Q: What does DFT (r2SCAN) give for Sn1 Te1 Ti1 (space group P4/nmm)?
A: The volume is 22.5 Å³ per atom.

Task: estimate the DFT (r2SCAN) result for parawollastonite (CaSiO3).
Answer: volume 13.2 Å³ per atom
Measurements on CaSiO3 (P21/c) find a volume of 13.25 Å³/atom (diffraction).

Task: estimate the r²SCAN+rVV10 result for the (001) surface of NiIrSi2 (space group Pmn21) (no spin).
Answer: surface energy 2.40 J/m²

Q: What does band alignment in G0W0 (on r²SCAN's bands) give for the (011) surface of Pb2OIF (space group Cmme) (atoms: as cut, against: water)?
A: The ionisation energy by G0W0 is 6.48 eV, the electron affinity by G0W0 is 2.98 eV, the margin for making hydrogen at pH 7 by G0W0 is 1.05 eV, the margin for making oxygen at pH 7 by G0W0 is 1.23 eV and the limiting margin for splitting neutral water by G0W0 is 1.05 eV.

Q: What does PBE0 give for Au4 Be2 F3 H3 O8 (space group P2_1/m)?
A: The calculated least direct gap is 3.76 eV, the calculated band gap with spin-orbit coupling is 3.81 eV, the density is 7.53 g/cm³ and the energy above competing phases is 77 meV/atom.

Task: estimate the r²SCAN+rVV10 result for Ba1 Bi1 In1 S4 Se1 Sr1 (0 2 1) (space group Cmc2_1) (remark: may be polar).
Answer: surface energy 0.64 J/m²

Q: What does band alignment in G0W0 (on r²SCAN's bands) give for monoclinic In2Ge2O7 (1 1 0)?
A: The ionisation energy by G0W0 is 9.42 eV and the electron affinity by G0W0 at the most stable face is 4.82 eV.

Task: estimate the DFT (r2SCAN) result for N11 Ni34 Zn12 (space group P4/mmm).
Answer: volume 10.7 Å³ per atom

Task: estimate the optB86b-vdW result for RbLiO (space group P4/nmm).
Answer: energy of formation -1.52 eV per atom

Q: What does DFT (r2SCAN) give for the (10-10) surface of MoO3 (space group P63/m)?
A: The surface energy is 0.22 J/m².

Task: estimate the DFT (r2SCAN) result for C1 N1 Ta2 (space group P6_3/mmc).
Answer: shear modulus 183 GPa and Young's modulus 463 GPa

Task: estimate the DFT (r2SCAN) result for Ce1 O40 Sn4 Tc1 Ti14 (space group P-1).
Answer: energy of formation -2.92 eV per atom